DFT results

| crystal | symmetry | case | lab value | method | remark | top zone-centre optical mode [cm^-1] |
|---|---|---|---|---|---|---|
| hcp rhenium | P6_3/mmc, no. 194 | pressure: 4 GPa | - | PBEsol | without LO-TO splitting | 117 |
| hexagonal cadmium(II) telluride | - | pressure: 4.5 GPa | CdTe (F-43m) at ambient pressure: highest zone-centre phonon 141 cm⁻¹ (Raman scattering) | PBEsol | without LO-TO splitting | 169 |
| calcium carbodiimide | R-3m, no. 166 | - | highest zone-centre phonon 2031 cm⁻¹ (powder, IR absorption) | PBEsol | without LO-TO splitting | 2074 |
| Heusler Ga2IrLi | - | pressure: 6 GPa | - | PBEsol | without LO-TO splitting | 407 |
| potassium cadmium antimonide (KCdSb) | P4/nmm, no. 129 | - | - | PET-OMAD-S (machine-learned potential) | without LO-TO splitting | 143 |
| cubic gallium monoarsenide | - | +1.5% [001] uniaxial strain | unstrained GaAs (F-43m): highest zone-centre phonon 269.1 cm⁻¹ (polycrystal, 295 K, micro-Raman) | PBEsol | without LO-TO splitting | 266 |
| antiperovskite Ca3NSb | - | - | - | PBEsol | without LO-TO splitting | 318 |
| D022 niobium trialuminide | I4/mmm, no. 139 | +1% [110] uniaxial strain | - | PBEsol | without LO-TO splitting | 362 |
| rock-salt rubidium bromide | - | - | RbBr (Fm-3m): highest zone-centre phonon 88 cm⁻¹ (film, far-infrared transmission) | rSCAN | without LO-TO splitting | 88 |
| RuPtAgGa | F-43m | - | - | PBEsol | without LO-TO splitting | 215 |
| GaAlN2 | R3m | - | - | PBEsol | without LO-TO splitting | 707 |
| Ti4CN2 | I4/mmm | - | - | PBEsol | without LO-TO splitting | 728 |
| AlB2-type tantalum diboride | - | under +1.8% shear between [1-100] and [0001] | - | PBEsol | without LO-TO splitting | 813 |
| CrB-type ScSi | Cmcm | - | - | PET-OMAD-S (machine-learned potential) | without LO-TO splitting | 402 |
| strontium magnesium nitride (SrMg2N2) | P-3m1, no. 164 | - | - | PBEsol | without LO-TO splitting | 487 |
| B2 AgMg | Pm-3m, no. 221 | pressure: 10 GPa | - | PET-MAD-S 1.6 (machine-learned potential) | without LO-TO splitting | 260 |